DFT results

| compound | symmetry | method | result | measured |
|---|---|---|---|---|
| Li3InN2 | Ia-3, cubic | HSE06 | calculated direct band gap 2.34 eV; ρ 4.27 g/cm^3; decomposition energy ΔEd (compound minus competing phases) -54 meV atom⁻¹ | - |
| BiTaO4 | C2/c, monoclinic | r2SCAN+rVV10 | calculated direct band gap 3.56 eV | BiTaO4 (P-1): band gap 2.77 eV (powder, UV-visible diffuse reflectance) |
| SrTa2Cl12 | P-4, tetragonal | HSE06 | calculated direct band gap 4.06 eV; calculated electronic band gap Eg with SOC included 4.00 eV | - |
| Sr4Al6O12Te | I-43m | HSE06 | calculated direct band gap 3.76 eV | - |
| CrSeCl | Pmma | r2SCAN+rVV10 | calculated direct band gap 0.38 eV | - |
| Mg3MoO6 | R3, rhombohedral | r2SCAN+U | calculated direct band gap 3.04 eV | - |
| AgSbF6 | R-3 | HSE06 | calculated direct band gap 3.81 eV | - |
| KWSbO6 | Imma, orthorhombic | HSE06 | calculated direct band gap 4.35 eV | - |